First-principles data

Formula, Space group, Case, Method, Remark, V/N [Å^3/atom], measured
Mg4ZnCdSe6, C2, -, HSE06, -, 20.6, -
Rb2In2As2O, C2/m, -, PBEsol, -, 27.1, -
ordered Cd0.2Hg0.8S0.4Se0.6, Imm2, -, PBEsol, -, 27.3, -
Sn3Se4, C2/m, -1% equibiaxial strain in (001), MACE-MPA-0 (machine-learned potential), -, 29.0, -
Ba2SnTiO6, Fm-3m, -, PBEsol, -, 13.3, -
ordered Tl2Cd0.5Hg0.5Te2, P2/m, -, r2SCAN, doubtful: it relaxed to a cell whose proportions differ from the given one's by over 8%, 37.2, -
Pd12AuSn3, P4/mmm, under uniaxial strain of +1% in the [001] direction, PET-OMat-S (machine-learned potential), -, 16.4, -
hexagonal MnFeGe, -, -, r2SCAN, -, 13.3, -
C5H10CdN4O4S2, P2_12_12_1, under 4 GPa, rVV10, -, 9.7, -
Mg2GeO4, Fd-3m, -, r2SCAN, -, 10.0, volume 10.01 Å³/atom (diffraction)
ordered Cs2Rb2Zn0.5Hg0.5Bi2, C2/m, under 1.5 GPa, r2SCAN, -, 48.4, -
InPSTe2, Imm2, -, PBEsol, -, 25.4, -
Ta6PdPt, Pm-3, -, r2SCAN, -, 17.3, -
Nb2MoSi2, P4/mbm, -, HSE06, -, 15.1, -
MoSeTe, Cm, -, LDA, -, 22.3, -
CaAgGa6, P4/mmm, under 5 GPa, r2SCAN, -, 18.5, -